Computed values

SevenNet-l3i5 (machine-learned potential) predicts that Au2Ag3 (R-3m) (remark: without LO-TO splitting) has a highest zone-center phonon frequency of 144 cm⁻¹.
r2SCAN+D3(BJ)-ATM gives Na2SnTeO6 (R3, no. 146) a volume of 13 Å³ per atom. Measurements on Na2SnTeO6 (P21/c) find a volume of 11.35 Å³/atom (diffraction).
WC predicts that CsBeAs (P-6m2, no. 187) has a formation energy of -0.4 eV per atom.
r2SCAN predicts that TaNi6Cu (P-6m2) has a volume of 11 Å³ per atom.
revTPSS predicts that MnNi5 (P-6m2) has a net magnetic moment of 0.9 μB per atom.
r2SCAN predicts that FePt5 (Cmmm, no. 65) has a computed band gap of 0.0 eV.
r2SCAN predicts that In2Ga2AsSb3 (Pmm2, no. 25) (biaxially strained by -1% in the (100) plane) has a lattice constant a of 4.424 Å, a lattice constant b of 4.372 Å, a lattice constant c of 12.38 Å, a density of 5.612 g/cm³, a mean distance to the nearest neighbour of 2.644 Å and a shortest distance from Ga to its first shell of neighbours of 2.555 Å.
HSE06 predicts that Hf3TaC2N2 (Cmmm, no. 65) (remark: doubtful: it includes the strain energy of another functional's geometry) has a formation energy of -1.3 eV per atom.
PET-OMAD-S (machine-learned potential) gives Mg4HgSeTe4 (Imm2, no. 44) a volume of 32 Å³ per atom.
vdW-DF-cx gives AuCu (Pm-3m, no. 221) a density of states within about 0.2 eV of the Fermi level of 0.296 states/eV per atom.
HSE06+BSE gives Lu2BiSbO6 (R3) a refractive index at 589 nm with excitons of 2.399.
PET-OMat-S (machine-learned potential) predicts that Ca3La3Rh3PdPt2 (C2, no. 5) has a formation energy of -0.8 eV per atom.
SevenNet-0 (machine-learned potential) gives AgInS2O8 (C2/m, no. 12) (remark: without LO-TO splitting) a highest zone-center phonon frequency of 1172 cm⁻¹.
HSE06 gives CdTiSO6 (P312, no. 149) a computed smallest direct gap of 4.096 eV.
HSE06 gives ZrAu4 (I4/m, no. 87) a volume of 18 Å³ per atom.
PBEsol predicts that chalcopyrite MgSnAs2 has a volume of 28 Å³ per atom.
PET-MAD-S 1.6 (machine-learned potential) gives FrPtH2 (Cmcm, no. 63) a highest zone-centre vibration of the computed cell of 1625 cm⁻¹.
PBEsol gives Na2SrPbCl6 (R3, no. 146) (shear strain of +1.12% between the [11-20] and [1-100] directions) (remark: without LO-TO splitting) a highest zone-center phonon frequency of 221 cm⁻¹.
HSE06 gives LaTi2PdIr (I4mm) a volume of 20 Å³ per atom.
r2SCAN+SOC predicts that TaW (Cmme, no. 67) has a density of states within about 0.2 eV of the Fermi level of 0.712 states/eV per atom and a mean Fermi velocity of 5.585 10⁵ m/s.
PBEsol gives Zr2VIn3 (R-3m, no. 166) (in the Zr2VAl3 lattice) a net magnetic moment of 0.1 μB per atom.
HSE06 predicts that CaRu2Ge2 (I4/mmm) has a formation energy of -0.6 eV per atom.
PET-OMat-S (machine-learned potential) gives Ga2Al4N5P (P3m1) (+1.5% biaxial strain in the (11-20) plane) a lowest optical phonon at the zone centre (negative if imaginary) of 72.63 cm⁻¹.
LDA gives V2Ni2PtPd (Pmm2) (-0.5% biaxial strain in the (100) plane) a computed band gap of 0.0 eV.
PBEsol+DMFT predicts that SrMn2Bi2 (P-3m1, no. 164) (remark: not the ground state) has a largest lasting moment of a d shell in the paramagnet of 4.048 μB and a largest instantaneous moment of a d shell of 4.112 μB.
PBEsol gives V2Pt3Zn (P4/mmm, no. 123) a density of states within about 0.2 eV of the Fermi level of 0.589 states/eV per atom, a shear modulus (Hill average) of 120.6 GPa, a Young's modulus (Hill average) of 309.8 GPa, an elastic constant C11 of 490.0 GPa, an elastic constant C12 of 85.71 GPa and an elastic constant C13 of 164.0 GPa.
LDA gives Bi2Ir (Fm-3m) a volume of 24 Å³ per atom.
r2SCAN predicts that GaAlBAs3 (P3m1, no. 156) (biaxially strained by -1.5% in the (0001) plane) has an energy relative to the unstrained cell of 5.300 meV/atom and a mean in-plane stress, positive in tension of -2.913 GPa.
HSE06 gives M'-YTaO4 (P2/c) (remark: without LO-TO splitting) a highest zone-center phonon frequency of 827 cm⁻¹. In experiments on YTaO4 (P2/c), the highest zone-centre phonon is 818 cm⁻¹ (M' (modified monoclinic), powder, Raman-active modes only, Raman spectroscopy).
PBEsol gives Sr3YAl8 (P3m1, no. 156) a volume of 22 Å³ per atom.
HSE06 gives W6Ge2P (P-62m, no. 189) a computed band gap of 0.0 eV.
rev-vdW-DF2 predicts that r-BN (under uniaxial strain of -2% in the [11-20] direction) has a volume of 9 Å³ per atom. In experiments on unstrained BN (F-43m), the volume is 5.91 Å³/atom (diffraction).